First-principles data

| Crystal | Symmetry | Case | Functional | Calculated widest band gap in the vicinity of the Fermi level [eV] | Calculated E$_{LUMO}$ − E$_{HOMO}$ [eV] | experiment |
|---|---|---|---|---|---|---|
| Cd$_3$S$_2$Se | Fdd2 | - | ωB97X | 6.190 | 6.190 | - |
| Cd$_3$Zn$_3$S$_4$Se$_2$ | P1 | - | PBEsol+D3 | 1.281 | 1.281 | - |
| TiPt$_3$S$_3$Se$_5$ | Cm | - | HSE06+D3(BJ) | 0.201 | 0.201 | - |
| GaAl$_7$P$_4$As$_4$ | Cm | lead on the aluminum site (site 3 of 7), 14.3% Pb-doped | HSE06 | 1.134 | 0.000 | - |
| Ca$_3$Co$_2$O$_6$ | R-3c | iridium on the cobalt site (site 1 of 2), on 1 of 8 sublattice sites | BLYP | 0.906 | 0.000 | Ca3Co2O6 (R-3c): band gap = 1.35 eV (film, UV-visible absorption) |
| Ni$_3$ZnO$_7$ | R-3 | sulfur on the oxygen site (next to 3 Ni), on 1 of 28 sublattice sites | r2SCAN+rVV10 | 1.071 | 1.071 | - |
| titanium trisulfide | P2$_1$/m | zinc on the titanium site, on 1 of 8 sublattice sites | HSE06+D3(BJ) | 0.625 | 0.262 | undoped TiS3 (P21/m): band gap = 1.3 eV |
| TeO3 | P6322 | neutral O vacancy, 48-atom cell | DSH | 1.775 | 1.775 | undoped TeO3 (R-3c): optical gap = 3.1 eV (at an unstated temperature, by diffuse reflectance) |